DFT results

[r2SCAN] B2 MgAg (space group Pm-3m), +4.5% biaxial strain in the (001) plane (remark: doubtful: the k-mesh, or the interpolation on it, may be too coarse; without LO-TO splitting): highest zone-center phonon = 190 cm⁻¹
[WC] K2PtC2 (space group P-3m1, #164) (remark: without LO-TO splitting): highest zone-center phonon = 1799 cm⁻¹; vs measured: highest zone-centre phonon 1840 cm⁻¹ (powder, Raman)
[SevenNet-0 (machine-learned potential)] rock-salt YS (space group Fm-3m) (remark: without LO-TO splitting): highest zone-center phonon = 228 cm⁻¹
[PBEsol] RuO2 (space group P42/mnm) (remark: without LO-TO splitting): highest zone-center phonon = 716 cm⁻¹; vs measured: highest zone-centre phonon 716 cm⁻¹ (rutile, single crystal, B2g, highest of Raman-active modes only, Raman scattering)
[LDA] CaF2 (space group Fm-3m) (remark: without LO-TO splitting): highest zone-center phonon = 339 cm⁻¹; vs measured: highest zone-centre phonon 320 cm⁻¹ (fluorite, Raman spectroscopy)
[PBEsol] LiBiSe2 (space group R-3m) (remark: without LO-TO splitting): highest zone-center phonon = 230 cm⁻¹
[CHGNet 0.3.0 (machine-learned potential)] hcp Ag (space group P63/mmc, #194), uniaxial strain ε = +2% along [1-100] (remark: without LO-TO splitting): highest zone-center phonon = 120 cm⁻¹
[PBEsol] AlB3N4 (space group P-43m, #215) (remark: without LO-TO splitting): highest zone-center phonon = 1020 cm⁻¹